Calculated properties

Formula; Space group; Case; Functional; Average volume per atom [Å3/atom]; expt.
hcp ruthenium; P6₃/mmc; (112̄0) biaxial strain, ε = -2.4%; MACE-MPA-0 (machine-learned potential); 13; unstrained Ru (P63/mmc): volume 13.57 Å³/atom (diffraction)
TiS2; P-3m1; -; r²SCAN+rVV10; 19; volume 19.14 Å³/atom (diffraction)
In3GaP4; P-43m; -; PBEsol; 24; -
O₈Si₃Zr; R3m; -; PBEsol; 20; -
Al₃As₂In₃N₄; P3m1; -; MACE-MPA-0 (machine-learned potential); 17; -
Al₂BiLaO₆; P3m1; at 2.5 gigapascals; CHGNet 0.3.0 (machine-learned potential); 13; -
NaCl-type ytterbium monoselenide; -; -; PBE; 25; volume 22.67 Å³/atom (diffraction)
Ga₂Mn₂O₉Sb₂; Pbam; -; PBE+U; 14; -